{"compound": "thorutite (ThTi2O6)", "method": "r2SCAN", "net magnetic moment μ [μB/atom]": 0.00}
{"compound": "Cs2BrCl5", "space_group": "P2/m, #10", "method": "r2SCAN+rVV10", "net magnetic moment μ [μB/atom]": 0.00}
{"compound": "RbCd4Bi2As", "space_group": "R-3m, #166", "method": "r2SCAN+rVV10", "net magnetic moment μ [μB/atom]": 0.00}
{"compound": "scheelite-type NaLaW2O8", "space_group": "I-4, #82", "method": "r2SCAN", "net magnetic moment μ [μB/atom]": 0.00}
{"compound": "ScZr2S4", "space_group": "Cmmm, #65", "method": "r2SCAN", "net magnetic moment μ [μB/atom]": 0.00}
{"compound": "palladinite (PdO)", "method": "r2SCAN", "net magnetic moment μ [μB/atom]": 0.00}
{"compound": "alpha-NaFeO2", "method": "r2SCAN", "net magnetic moment μ [μB/atom]": 0.00, "experiment": "saturation moment per atom = 1.25 μB (in a saturating field, pulsed-field magnetization to 25 T)"}
{"compound": "NaTlBi2S4", "space_group": "P2/m", "method": "r2SCAN+rVV10", "net magnetic moment μ [μB/atom]": 0.00}